DFT results

MnCo4Ni3 in P-4m2, +1% uniaxial strain along [001] by MEAM (force field) → volume 11 Å³ per atom
MgCdZn2O4 in P3m1 by DFT (PBEsol) → hole mass (harmonic mean over directions) 0.604 m_e, shear modulus (Hill average) 31.65 GPa, Young's modulus (Hill average) 87.54 GPa, elastic constant C11 167.5 GPa, elastic constant C12 99.45 GPa
ordered In$_{0.5}$Ga$_{0.25}$Al$_{0.25}$O in P$\bar{3}$m1, #164 by SevenNet-l3i5 (machine-learned potential) (remark: without LO-TO splitting) → highest zone-center phonon 641 cm⁻¹
Au$_{2}$AgGe in P$\bar{6}$m2, #187 by DFT (PBEsol) → formation energy 0.1 eV per atom
ordered In$_{0.25}$Ga$_{0.75}$Se in P3m1, #156 by DFT (LDA) (remark: doubtful: it includes the strain energy of another functional's geometry) → formation energy -0.5 eV per atom
YAlO$_{3}$ in R$\bar{3}$c, #167, uniaxially strained by -3.6% along [0001] by MS2 → energy relative to the unstrained cell 15.46 meV/atom, uniaxial stress, positive in tension -13.96 GPa
Cd$_{2}$ZnS$_{3}$ in P3m1, #156 by DFT (PBE) → volume 24 Å³ per atom
ordered Rb$_{0.5}$Li$_{0.5}$H in P4/mmm, #123 by DFT (r2SCAN) → formation energy -0.1 eV per atom
ordered W$_{0.25}$Mo$_{0.75}$S$_{0.25}$Se$_{1.75}$, sheet, in-plane strain: +1%, biaxial by WC (remark: doubtful) → electron affinity 4.2 eV
KMnP in P4/nmm, #129, +1.5% (001) biaxial strain by DFT (PBE) (remark: not the ground state) → lattice constant a 3.851 Å, lattice constant c 10.57 Å, density 2.649 g/cm³, mean distance to the nearest neighbour 2.626 Å, shortest distance from Mn to its first shell of neighbours 2.286 Å, longest distance from Mn to its first shell of neighbours 2.286 Å; vs expt.: unstrained KMnP (P4/nmm): a = 4.235, c = 7.617 Å (diffraction)
Ni$_{3}$Fe in R$\bar{3}$m, #166 by DFT (PBE) → magnetic moment 1.1 μB per atom; vs expt.: Ni3Fe (Cu3Au type, Pm-3m): saturation moment per atom 1.2 μB (ordered, approximate)
SnSi$_{2}$S in Cm, #8, P = 1.5 GPa by DFT (LDA) → calculated band gap 0.0 eV
SnGeC$_{3}$ in R3m, #160 by DFT (PBEsol) → density 6.059 g/cm³, mean distance to the nearest neighbour 1.813 Å, lattice constant a 3.262 Å, lattice constant c 40.58 Å, mean distance from the C site to its 4 nearest neighbours 1.937 Å
Cu$_{2}$O in R$\bar{3}$m, #166, uniaxial [1$\bar{1}$00] strain of +2.4%, laterally clamped by DFT (PBEsol) → uniaxial stress, positive in tension 2.350 GPa
PbCd$_{2}$F$_{6}$ in I4/mmm, #139, (001) plane strained biaxially by +3%, remaining dimensions unchanged by DFT (PBE) → mean distance to the nearest neighbour 2.464 Å, shortest distance from Pb to its first shell of neighbours 2.578 Å, longest distance from Pb to its first shell of neighbours 2.578 Å
ScPt$_{3}$ in Pm$\bar{3}$m, #221, in the unit cell of ScGa$_{3}$ by DFT (PBE) → lowest optical phonon at the zone centre (negative if imaginary) 91.20 cm⁻¹